Computed values

BiRhI6 [C2] by rVV10 → B0 15 GPa
tetragonal Sn7Ge [I-42m] by SCAN+rVV10 → E_form 0.09 eV per atom
hexagonal SrPtGa [P6_3/mmc] by LDA (VWN) → N(E) within ~0.2 eV of EF 0.563 states/eV per atom
Nb3Pd [Pm-3n] by TM → N(E) within ~0.2 eV of EF 1.184 states/eV per atom
monoclinic AlAsO4 [P2_1], keeping the AlPO4 lattice by MACE-MPA-0 (machine-learned potential) (remark: without LO-TO splitting) → top zone-centre optical mode 1071 1/cm
tetragonal CsRbCaCl4 [I4mm], (001) plane strained biaxially by -2.4% by DFT (LDA) → average volume per atom 30.1 Å³/atom
ScInAl2O6 [P-3m1] by rMS-RPBEl → E_form -2.64 eV per atom
tetragonal Hf2ZrRh [P4/mmm], under uniaxial strain of -1.6% in the [110] direction by DFT (r2SCAN) → N(E) within ~0.2 eV of EF 0.863 states/eV per atom, ⟨vF⟩ 3.594 10⁵ m/s, strain energy per atom 2.072 meV atom⁻¹, applied uniaxial stress (σ > 0 for tension) -2.090 GPa
orthorhombic AgSbO2 [Pnma] by DFT (PBEsol) → softest optical mode frequency at q = 0 (negative if unstable) 27.41 1/cm, average high-frequency dielectric constant 6.380, direction-averaged n(0) 2.526
ScPdAu4 [C2/m] by DFT (PBEsol) → softest optical mode frequency at q = 0 (negative if unstable) 69.50 1/cm, electron-phonon interaction constant lambda 0.237, electron mean free path at 300 K 11.12 nm
tetragonal Na2AgAsS4 [I-4] by BEEF-vdW (remark: doubtful) → conduction-band effective mass 1.12 mₑ
tetragonal BaAgGa3 [I4mm], (001) plane strained biaxially by +0.8% by r²SCAN+D3(BJ) → calculated band gap 0.00 eV
tetragonal TiPd3Zn2 [P4/mmm] by DFT (PBEsol) → E_form -0.59 eV per atom
cubic IrAg7 [Fm-3m], (001) plane strained biaxially by +3% by BEEF-vdW → softest optical mode frequency at q = 0 (negative if unstable) 53.20 1/cm
hexagonal Sc2Se [P6_3mc], keeping the Sc2S lattice by TASK → N(E) within ~0.2 eV of EF 0.843 states/eV per atom
rhombohedral Na2SnGeI6 [R3] by hybrid DFT (HSE06) (remark: doubtful: this method may have relaxed the cell to another structure than the given one) → average volume per atom 41.8 Å³/atom
tetragonal AuFe2Zn [P4/mmm] by r²SCAN+SOC → N(E) within ~0.2 eV of EF 0.581 states/eV per atom, maximum site-projected spin moment 2.975 μB, maximum absolute m_orb over all atomic sites 0.052 μB
tetragonal HfCo2Si2 [I4/mmm] by DFT (r2SCAN) → E_form -0.70 eV per atom
InGaZnO4 [R3m], -1% biaxial strain in the (0001) plane by DFT (r2SCAN) → out-of-plane strain normal to (0001) 0.953 %
tetragonal In3Ga2Al2N7 [I-4m2] by DFT (PBEsol) → speed of sound (shear waves, polycrystal) 3.634 km/s, Debye temperature (elastic) 517.5 K
BaBiO3 [P-1] by hybrid DFT (HSE06) → average volume per atom 16.4 Å³/atom [observed: BaBiO3 (C2/m): volume = 16.35 Å³/atom (diffraction)]
orthorhombic RaAu2Cl6 [Immm] by DFT (r2SCAN) → N(E) within ~0.2 eV of EF 0.132 states/eV per atom, Hill shear modulus 7.03 GPa, Hill Young's modulus EH 19.64 GPa, Poisson's ratio (Voigt–Reuss–Hill average) 0.396, polycrystalline P-wave velocity 2.759 km/s, speed of sound (shear waves, polycrystal) 1.145 km/s
Li9NSe3 [Pm-3m] by PET-OMat-S (machine-learned potential) → softest optical mode frequency at q = 0 (negative if unstable) 121.5 1/cm
triclinic KAuSe2O8 [P-1] by hybrid DFT (HSE06) → calculated smallest direct gap 3.900 eV